DFT results

crystal & space group & system & method & remark & result & lab value \\
\hline
LaCuAl2Ga & I4mm & -3% biaxial strain in the (001) plane & MACE-MPA-0 (machine-learned potential) & without LO-TO splitting & highest Γ-point phonon frequency 288 cm^-1 & - \\
CaCuFTe & P4/nmm & - & PBEsol+SOC & - & θ$_D$ from elastic constants 217.3 K & - \\
Au3Cu5 & Cmmm & - & MS1 & - & DOS near E$_F$ (about ±0.4 eV) 0.274 states/eV per atom & - \\
BaMn2Ge2 & I4/mmm & - & optB88-vdW & - & DOS near E$_F$ (about ±0.4 eV) 0.651 states/eV per atom; spin polarization near the Fermi level -41.00 %; largest on-site spin moment 2.223 μB & ordered moment = 3.6 μB (for Mn, 2 K, neutron diffraction) \\
Hg$_5$Mg$_2$S$_7$ & R3m & - & r2SCAN meta-GGA & - & conduction-band effective mass 0.07 m_e & - \\
NiO (nickelous oxide) & P4$_2$/mmc & - & PET-MAD-S 1.6 (machine-learned potential) & - & average volume per atom 9.7 Å^3/atom & NiO (Fm-3m): volume = 9.12 Å³/atom (diffraction) \\
Br$_6$SrTh & R$\bar{3}$ & ε$_{biax}$ = -2% in the (0001) plane & GGA-PBEsol & - & average volume per atom 35.8 Å^3/atom & - \\
eta-N$_2$Ti$_3$ & - & under an applied pressure of 10 GPa & HSE12 & - & lowest Γ-point phonon frequency excluding acoustic modes (imaginary reported as negative) 180.9 cm^-1 & - \\